[GFN1-xTB (tight binding)] AlB7N6P2 (Pm): density of electronic states g(E) within roughly 0.4 eV on either side of the Fermi level = 0.165 states/eV per atom
[PBE+U] Gd₅Ru₃Al₂ (I2₁3): a = 9.728 Å
[DFT-r2SCAN] zinc silicon nitride (R3m): effective mass of electrons = 0.25 mₑ
[DFT (LDA)] ScPbSe₂I (I-4m2): effective mass of electrons = 0.23 mₑ
[DFT (LDA)] Rh₄SiAs (R-3m): density of electronic states g(E) within roughly 0.2 eV on either side of the Fermi level = 0.521 states/eV per atom
[SCAN] nickel oxide (R-3m), +2.4% uniaxial strain along [0001]: largest local magnetic moment (spin contribution) = 1.571 μ_B; vs experiment: unstrained NiO (rhombohedral, R-3m): ordered moment = 2 μB (for Ni, neutron diffraction)
[GW (G0W0@PBEsol)] 3R-gallium selenide, +2% biaxial strain in the (0001) plane: computed band gap Eg = 1.33 eV; vs experiment: unstrained GaSe (R3m): band gap = 2.0 eV
[DFT-PBEsol] Zn₂HfSiO₆ (R3): orientationally averaged effective hole mass (harmonic average) = 1.271 mₑ
[B3LYP] hexagonal tungsten disilicide (P6₂22), +1.5% biaxial strain in the (10-10) plane: computed band gap Eg = 0.89 eV; vs experiment: WSi2 (hexagonal, P6222): band gap = 0.4 eV (film, from temperature dependence of resistivity, resistivity versus temperature)
[PET-OMat-S (machine-learned potential)] LuCuNCl (P3m1): formation energy per atom = -1.14 eV per atom
[DFT-HSE06] sodium ferrite (C2/m), +1% biaxial strain in the (100) plane: largest local magnetic moment (spin contribution) = 4.204 μ_B; vs experiment: unstrained NaFeO2 (β, Pna21): ordered moment = 4.2 μB (for Fe, 290 K)
[PET-MAD-S 1.6+D3(BJ) (machine-learned potential)] BaLiTeF (P4/nmm): volume per atom = 24.2 Å³ per atom
[DFT-PBE] h-magnesium oxide, -2.4% biaxial strain in the (11-20) plane, other dimensions held: mean nearest-neighbor separation = 2.006 Å, minimum distance from Mg to its nearest neighbors = 2.006 Å, first-shell Mg bond distance (max.) = 2.064 Å
[EAM (force field)] W5Co (Cmmm): volume per atom = 15.4 Å³ per atom
[DFT-PBEsol] Hf₃Si₃N₈ (P-6): effective mass of electrons = 0.43 mₑ
[DFT-PBE] tungsten trioxide (P4/nmm), -3% biaxial strain in the (110) plane: computed band gap Eg = 0.62 eV; vs experiment: unstrained WO3 (P21/c): band gap = 2.7 eV (indirect)
[DFT-PBE] NiCu7 (Cmmm), at 12 GPa: first-shell Ni bond distance (max.) = 2.511 Å, volume change = -6.671 %
[DFT-r2SCAN] hcp copper (remark: without LO-TO splitting): top zone-centre optical mode = 255 1/cm
[HSE06@PBE] BaAg₂ZrTe₄ (Cmm2): computed lowest direct band-gap energy E_dir = 2.480 eV
[HSE06@PBE] GeSi2O6 (C222), +0.75% biaxial strain in the (001) plane: computed lowest direct band-gap energy E_dir = 6.458 eV
[DFT-r2SCAN] lanthanum monogermanide (Cmcm) (remark: doubtful: it includes the strain energy of another functional's geometry): formation energy per atom = -0.59 eV per atom
[DFT-PBEsol] Pb₂HfTiO₆ (P4mm): Debye temperature from elastic constants = 337.5 K
[SevenNet-0 (machine-learned potential)] gamma-lithium beryllium silicate, -0.5% biaxial strain in the (001) plane: strain energy = 0.213 meV/atom, average in-plane stress (σxx + σyy)/2 (tensile > 0) = -0.731 GPa
[GFN1-xTB (tight binding)] In₄SbP₃ (P-43m), +3% biaxial strain in the (001) plane: strain energy = 8.969 meV/atom, average in-plane stress (σxx + σyy)/2 (tensile > 0) = 1.688 GPa
[optB88-vdW] Fe₄STe₃ (Pmm2), +2% biaxial strain in the (100) plane (remark: doubtful): density of electronic states g(E) within roughly 0.2 eV on either side of the Fermi level = 0.757 states/eV per atom, DOS spin polarization near EF = -11.54 %, largest local magnetic moment (spin contribution) = 1.996 μ_B
[DFT-PBE] selenium (Pmma): density of electronic states g(E) within roughly 0.4 eV on either side of the Fermi level = 0.546 states/eV per atom
[PBE0@PBE] Hf₂SnSiO₈ (I-4m2): computed band gap Eg = 6.10 eV
[DFT-PBEsol] dicobalt silicide (P6₃/mmc), at 4 GPa: density of electronic states g(E) within roughly 0.2 eV on either side of the Fermi level = 0.864 states/eV per atom
[revTPSS] RuRh (R-3m), -1.5% biaxial strain in the (11-20) plane: average vF = 6.238 10⁵ m/s, average in-plane stress (σxx + σyy)/2 (tensile > 0) = -11.19 GPa
[SevenNet-0 (machine-learned potential)] Na₆BiSbO₈ (P2): volume per atom = 13.2 Å³ per atom
[Stillinger-Weber (force field)] CdZn₄Te₅ (R3m): frequency of the lowest Γ-point optical mode (negative values denote imaginary frequencies) = 30.43 1/cm
[DFT-r2SCAN] Cd₂SeTe (P4/mmm), at 1.5 GPa: volume per atom = 25.1 Å³ per atom